First-principles data

Measurements on Rb2Au2P2Se6 (C2/m) find a band gap of 1.95 eV (powder, 295 K, diffuse reflectance absorption edge). HSE06 predicts that Rb2Au2P2Se6 [#12] has a calculated band gap of 1.76 eV.
r²SCAN+rVV10 gives Ag2CuSbS3 [Cc] a calculated band gap of 0.87 eV.